Computed values

ilmenite NiTiO3 in R-3 | GGA-PBE | spin moment of Ni: 1.50 μB; vs measured: ordered moment 2.25 μB (powder, for Ni, neutron diffraction)
PbCu2O2 in C2/c | rVV10 | formation energy: -0.82 eV per atom
Li₃NiCoMnO₆ in C2, no. 5 | GGA-PBEsol (remark: the highest polar mode's) | TO phonon at Γ: 578 cm⁻¹
cadmium antimonide in Pbca, no. 61 | r2SCAN+D4 | static dielectric constant: 29.2; vs measured: static permittivity 16.4
rutile nickel fluoride | PBE+U | calculated least direct gap: 5.08 eV; vs measured: band gap 9.0 eV
chalcopyrite copper indium diselenide | optB86b-vdW | elastic constant C33: 74.4 GPa | elastic constant C44: 29.2 GPa | elastic constant C66: 29.2 GPa
Er₂CdS₄ spinel | B3LYP (remark: 4f levels left out) | calculated least direct gap: 2.47 eV; vs measured: band gap 1.8 eV (spinel)
boron carbide in Cm, no. 8, r2SCAN-optimized structure | diffusion Monte Carlo | cohesive energy: 6.48 eV per atom; vs measured: B4C (R-3m): cohesive energy 3020 kJ/mol